Simulation summary

DFT-PBE gives N substituting for O (next to 2 Nb) in Ba2RuNbO6 [P4/mmm] (16.7% N) a unit-cell parameter a of 4.108 angstrom, a cell parameter along the c axis of 8.137 angstrom, an avg. dopant–NN distance (2 neighbors) of 2.072 angstrom and a volumetric strain based on volume per atom of 0.998 %. DFT-PBEsol gives the Bi_Si defect (site 1 of 2) in WSiC2 [P3m1] (substituted fraction x = 1/8) a unit-cell parameter a of 3.146 angstrom, a cell parameter along the c axis of 11.09 angstrom, an avg. dopant–NN distance (4 neighbors) of 2.186 angstrom and a volumetric strain based on volume per atom of 3.529 %. DFT-PBEsol predicts that CdZnSe2 [P3m1] has a unit-cell parameter a of 4.128 angstrom, a cell parameter along the c axis of 6.838 angstrom, a density of 5.523 g/cm³, an average nearest-neighbour interatomic distance of 2.493 angstrom and a shortest interatomic distance of 2.440 angstrom. DFT-PBE gives CuBiOTe [P4/nmm] a unit-cell parameter a of 4.060 angstrom and a cell parameter along the c axis of 9.728 angstrom. When CuBiOTe (P4/nmm) is measured, a = 4.035, c = 9.516 Å (polycrystal, X-ray diffraction). DFT-PBEsol predicts that In2S3 [R-3c] has a unit-cell parameter a of 6.568 angstrom, a cell parameter along the c axis of 17.59 angstrom, a density of 4.939 g/cm³, an average nearest-neighbour interatomic distance of 2.556 angstrom and a shortest interatomic distance of 2.556 angstrom. Experiment gives it a = 6.561, c = 17.57 Å (diffraction). Experiment gives In2S3 (β, I41/amd) a density of 4.63 g/cm³ (300 K). DFT-PBEsol gives the C_N defect (next to 3 Si) in Ge3Si3N8 [P-6] (dopant: C, 6.25%) a unit-cell parameter a of 7.899 angstrom, a cell parameter along the c axis of 2.990 angstrom, an avg. dopant–NN distance (3 neighbors) of 1.823 angstrom and a volumetric strain based on volume per atom of 1.520 %. DFT-PBE gives the C_N defect in Hf2NP [R-3m] (dopant: C, 14.3%) a unit-cell parameter a of 3.408 angstrom, a cell parameter along the c axis of 17.62 angstrom, an avg. dopant–NN distance (6 neighbors) of 2.299 angstrom and a volumetric strain based on volume per atom of 0.447 %. DFT-PBE gives a (10-10) film of aluminum (with a thickness of about 7 Å) a unit-cell parameter a of 2.831 angstrom, a b of 4.791 angstrom, an average nearest-neighbour interatomic distance of 2.831 angstrom and a thickness between the outermost atoms of 5.723 angstrom. r2SCAN+D3(BJ) predicts that As substituting for S (site 3 of 7) in Mo4S7Se [P3m1] (4.76% As) has a unit-cell parameter a of 3.196 angstrom, a cell parameter along the c axis of 24.55 angstrom, an avg. dopant–NN distance (3 neighbors) of 2.526 angstrom and a volumetric strain based on volume per atom of -0.334 %. DFT (r2SCAN) predicts that wurtzite AlN [P63mc] has a unit-cell parameter a of 3.105 angstrom and a cell parameter along the c axis of 4.975 angstrom. Experimentally, it has a = 3.112 Å (wurtzite, 300 K). DFT-PBEsol gives the Fe_Re defect in hcp rhenium [P63/mmc] (substituted fraction x = 1/36) a unit-cell parameter a of 2.743 angstrom, a cell parameter along the c axis of 4.434 angstrom, an avg. dopant–NN distance (12 neighbors) of 2.695 angstrom and a volumetric strain based on volume per atom of -0.775 %. rev-vdW-DF2 predicts that the Sb_Te defect (next to 3 W) in SnWTe4 [P-6m2] (dopant: Sb, 6.25%) has a unit-cell parameter a of 3.595 angstrom, a cell parameter along the c axis of 14.92 angstrom, an avg. dopant–NN distance (3 neighbors) of 2.763 angstrom and a volumetric strain based on volume per atom of -0.970 %.